Simulation summary

formula	symmetry	theory	remark	result	lab value
HgZn8Fe3(PO4)8	P-1	r²SCANh	the magnetic order is undecided	site magnetic moment (max.) 3.55 Bohr magnetons; net magnetization 0.22 T	-
Sr3Ni7N4	Immm, #71	r²SCAN	-	site magnetic moment (max.) 0.53 Bohr magnetons; net magnetization 0.00 T; magnitude of the spin polarisation of the Fermi-level density of states 0.00 %; magnetic energy difference ΔE = E_other − EFM (lowest-energy other order) -9 meV per magnetic atom	-
Ba7InTa16O48	Cm	B3LYP	the magnetic order is undecided	site magnetic moment (max.) 0.20 Bohr magnetons; net magnetization 0.01 T	-
MnRhAl2	I4/mmm, #139	r²SCAN	-	site magnetic moment (max.) 3.37 Bohr magnetons; net magnetization 0.00 T; magnitude of the spin polarisation of the Fermi-level density of states 0.00 %; magnetic energy difference ΔE = E_other − EFM (lowest-energy other order) -121 meV per magnetic atom	-
Sr3Fe2O4Cl2	I4/mmm, #139	r²SCAN	-	site magnetic moment (max.) 3.34 Bohr magnetons; net magnetization 0.00 T; magnetic energy difference ΔE = E_other − EFM (lowest-energy other order) -184 meV per magnetic atom	ordered moment = 2.82 μB (for Fe)
ZrMnIr	Imma	r²SCAN	-	site magnetic moment (max.) 3.18 Bohr magnetons; net magnetization 0.00 T; magnitude of the spin polarisation of the Fermi-level density of states 0.00 %; magnetic energy difference ΔE = E_other − EFM (lowest-energy other order) -75 meV per magnetic atom	-
Fe8Al3	C2/m, #12	r²SCAN	-	site magnetic moment (max.) 2.69 Bohr magnetons; net magnetization 1.71 T; magnitude of the spin polarisation of the Fermi-level density of states 29 %; magnetic energy difference ΔE = E_other − EFM (lowest-energy other order) 64 meV per magnetic atom	-
Fe3AlGe	R-3m	r²SCAN	-	site magnetic moment (max.) 2.42 Bohr magnetons; net magnetization 0.00 T; magnitude of the spin polarisation of the Fermi-level density of states 0.00 %; magnetic energy difference ΔE = E_other − EFM (lowest-energy other order) -12 meV per magnetic atom	-
ZrCd7Sn8Sb8As8	P1	r²SCAN+rVV10	-	site magnetic moment (max.) 0.61 Bohr magnetons; net magnetization 0.00 T; magnitude of the spin polarisation of the Fermi-level density of states 0.00 %; magnetic energy difference ΔE = E_other − EFM (lowest-energy other order) -22 meV per magnetic atom	-
Ba24NiV7O40	I-4m2, #119	r²SCAN+U	the magnetic order is undecided	site magnetic moment (max.) 1.54 Bohr magnetons; net magnetization 0.03 T; magnetic energy difference ΔE = E_other − EFM (lowest-energy other order) 0.0 meV per magnetic atom	-
Ni3TeO6	R3	r²SCAN+U	-	site magnetic moment (max.) 1.70 Bohr magnetons; net magnetization 0.00 T; magnetic energy difference ΔE = E_other − EFM (lowest-energy other order) -11 meV per magnetic atom	ordered moment = 1.93 μB (for Ni, taken as equal on the three Ni sites, at 1.5 K, by neutron diffraction, on a powder)
U3TiSn5	P63/mcm	r²SCAN	the magnetic order is undecided	site magnetic moment (max.) 2.56 Bohr magnetons; net magnetization 0.11 T; magnitude of the spin polarisation of the Fermi-level density of states 1 %; magnetic energy difference ΔE = E_other − EFM (lowest-energy other order) -4 meV per magnetic atom	-
ScFe4Si2	Pnnm, #58	r²SCAN	-	site magnetic moment (max.) 2.43 Bohr magnetons; net magnetization 0.00 T; magnitude of the spin polarisation of the Fermi-level density of states 0.00 %; magnetic energy difference ΔE = E_other − EFM (lowest-energy other order) -7 meV per magnetic atom	-
Co2NbTe2	Pnma	r²SCAN+rVV10	-	site magnetic moment (max.) 1.24 Bohr magnetons; net magnetization 0.00 T; magnitude of the spin polarisation of the Fermi-level density of states 0.00 %; magnetic energy difference ΔE = E_other − EFM (lowest-energy other order) -19 meV per magnetic atom	-
Sr2CrMoO6	Fm-3m, #225	r²SCAN	-	site magnetic moment (max.) 2.19 Bohr magnetons; net magnetization 0.20 T; magnitude of the spin polarisation of the Fermi-level density of states 100 %; magnetic energy difference ΔE = E_other − EFM (lowest-energy other order) 144 meV per magnetic atom	-
K3GdBr3Cl3	R3, #146	r²SCAN+rVV10	the magnetic order is undecided	site magnetic moment (max.) 6.95 Bohr magnetons; net magnetization 0.24 T; magnetic energy difference ΔE = E_other − EFM (lowest-energy other order) 0.0 meV per magnetic atom	-
Sc2Fe3Si	P63/mmc, #194	r²SCAN	-	site magnetic moment (max.) 2.37 Bohr magnetons; net magnetization 0.00 T; magnitude of the spin polarisation of the Fermi-level density of states 0.00 %; magnetic energy difference ΔE = E_other − EFM (lowest-energy other order) -53 meV per magnetic atom	-
Ti4Zn3Al	Pmmm	r²SCAN	-	site magnetic moment (max.) 0.81 Bohr magnetons; net magnetization 0.00 T; magnitude of the spin polarisation of the Fermi-level density of states 0.00 %; magnetic energy difference ΔE = E_other − EFM (lowest-energy other order) -7 meV per magnetic atom	-
Sc5Pd3	P4/mmm, #123	r²SCAN	-	site magnetic moment (max.) 0.37 Bohr magnetons; net magnetization 0.21 T; magnitude of the spin polarisation of the Fermi-level density of states 20 %; magnetic energy difference ΔE = E_other − EFM (lowest-energy other order) 4 meV per magnetic atom	-
Ni-lizardite (nickel silicate hydroxide)	-	r²SCAN+U+rVV10	the magnetic order is undecided	site magnetic moment (max.) 1.71 Bohr magnetons; net magnetization 0.40 T; magnetic energy difference ΔE = E_other − EFM (lowest-energy other order) 0.0 meV per magnetic atom	-
MnTa2Te6	C2/m, #12	r²SCAN+rVV10	the magnetic order is undecided	site magnetic moment (max.) 3.54 Bohr magnetons; net magnetization 0.15 T; magnitude of the spin polarisation of the Fermi-level density of states 1 %; magnetic energy difference ΔE = E_other − EFM (lowest-energy other order) -2 meV per magnetic atom	-
Eu4H9	I4/mmm, #139	HSE	the magnetic order is undecided	site magnetic moment (max.) 6.71 Bohr magnetons; net magnetization 1.78 T; magnetic energy difference ΔE = E_other − EFM (lowest-energy other order) 8 meV per magnetic atom	-
Np2Ir3Ge	P63/mmc, #194	r²SCAN	-	site magnetic moment (max.) 3.34 Bohr magnetons; net magnetization 0.00 T; magnitude of the spin polarisation of the Fermi-level density of states 0.00 %; magnetic energy difference ΔE = E_other − EFM (lowest-energy other order) -43 meV per magnetic atom	-
Fe8Ga	I4/mmm, #139	r²SCAN+rVV10	-	site magnetic moment (max.) 2.76 Bohr magnetons; net magnetization 2.27 T; magnitude of the spin polarisation of the Fermi-level density of states 39 %; magnetic energy difference ΔE = E_other − EFM (lowest-energy other order) 219 meV per magnetic atom	-